| compound | space group | system | functional | remark | result | experimental value |
|---|---|---|---|---|---|---|
| hexagonal Na3Sb | P63/mmc | - | BEEF-vdW | - | a-axis lattice constant 5.377 angstrom; c-axis lattice parameter 9.552 angstrom | a = 5.366, c = 9.515 Å (hexagonal) |
| zircon-type LuVO4 | - | - | HSE06+D3 | - | volume 13 Å³ per atom | volume = 12.80 Å³/atom (298 K, diffraction) |
| CsCeCdSe3 | Cmcm, #63 | - | optB88-vdW | - | calculated smallest valence-to-conduction band separation at the same k-point 0.34 eV | band gap = 2.4 eV (orthorhombic) |
| rutile TiO2 | P42/mnm, #136 | on the r2SCAN structure | HISS | - | calculated smallest valence-to-conduction band separation at the same k-point 4.10 eV | smallest direct gap = 3.2 eV (rutile) |
| Co3O4 | Fd-3m, #227 | - | HSE06 | the highest polar mode's | frequency of the q = 0 transverse optical mode 684 cm-1 | - |
| rock-salt KBr | Fm-3m, #225 | - | r2SCAN+D3 | - | isotropic shear modulus 9.15 GPa; effective isotropic Young modulus Y 23.3 GPa; polycrystalline Poisson's ratio ν 0.275; C11 43.6 GPa; C12 4.2 GPa; C13 4.2 GPa | shear modulus = 7.2 GPa (rocksalt), Young's modulus = 27 GPa, Poisson's ratio = 0.275 (rock salt, 300 K, Hill average of single-crystal constants, ultrasonic pulse), C11 = 34.5 GPa (NaCl type, single crystal, 298 K), C12 = 5.8 GPa (NaCl type, single crystal, 298 K, adiabatic) |
| galenobismutite (PbBi2S4) | - | - | BEEF-vdW, Reuss's bound, as under hydrostatic pressure | it relaxed far from the starting structure | B0 27 GPa | bulk modulus = 43.9 GPa (galenobismutite, single crystal, single-crystal X-ray diffraction) |
| MgAgAs-type ErPdSb | - | - | r²SCAN | - | volume 23 Å³ per atom | - |
| Cr2GaC | P63/mmc, #194 | - | LDA | - | isotropic shear modulus 137 GPa; effective isotropic Young modulus Y 339 GPa; polycrystalline Poisson's ratio ν 0.240; C11 374 GPa; C12 99.4 GPa; C13 156 GPa | - |
| Bi4O3(BO3)2 | P21/c | on the r2SCAN+rVV10 structure | r²SCAN | - | ion-clamped dielectric constant 5.06 | - |
| Ag2PdO2 | Immm, #71 | - | vdW-DF3-opt2 | - | volume 14 Å³ per atom | volume = 13.56 Å³/atom (diffraction) |
| ZnSO4·7H2O | P212121, #19 | - | r2SCAN+rVV10 | - | isotropic shear modulus 11.2 GPa; effective isotropic Young modulus Y 29.7 GPa; polycrystalline Poisson's ratio ν 0.332; C11 41.3 GPa; C12 25.1 GPa; C13 24.5 GPa | - |
| cubic perovskite KTaO3 | - | - | r2SCAN0 | - | E_f -2.9 eV per atom | formation enthalpy = -1408 kJ/mol (perovskite, powder, calorimetry) |
| zinc-blende ZnTe | - | - | HSE06+D3 | - | calculated band gap 2.4 eV | band gap = 2.28 eV (cubic, 300 K, direct) |
| BaSm2Ti4O12 | Pm, #6 | - | revPBE+D3 | of the electrons alone, at long wavelengths | refractive index n 2.45; linear birefringence 0.0793 | - |
| rhombohedral SbI3 | R-3 | - | PBE | - | calculated band gap 2.1 eV | band gap = 2.2 eV |
| alpha-Ti3AlC2 | - | - | BLYP | - | volume 13 Å³ per atom | - |
| hexagonal InN | - | - | revPBE+D3 | - | volume 16 Å³ per atom | volume = 15.39 Å³/atom (diffraction) |
| CaWO4 | I41/a, #88 | - | HSE06 | - | Debye temperature θD 342 K | Debye temperature = 348.1 K (tetragonal, 295 K, from elastic constants, Hill average of single-crystal elastic constants) |
| Cs2AgBiCl6 double perovskite | Fm-3m, #225 | on the r2SCAN+rVV10 structure | G0W0 from HSE06 | - | calculated smallest valence-to-conduction band separation at the same k-point 4.82 eV | - |
| K3SmAs2S8 | C2/c, #15 | - | HSE06 | - | a-axis lattice constant 10.518 angstrom; cell parameter along the b axis 19.384 angstrom; c-axis lattice parameter 9.048 angstrom; ∠(a, c) 117.93 ° | - |
| Rh2FeSn | I4/mmm | - | r2SCAN+D3 | - | Rh spin moment 0.43 μB; Fe spin moment 3.37 μB | - |
| ZrSiS | P4/nmm, #129 | - | r2SCAN+D4 | - | C33 208 GPa; C44 92.9 GPa; C66 133 GPa | - |
| trirutile CoSb2O6 | - | - | PBE | - | calculated band gap 0.0 eV | optical gap = 1.82 eV (powder, UV-visible spectroscopy) |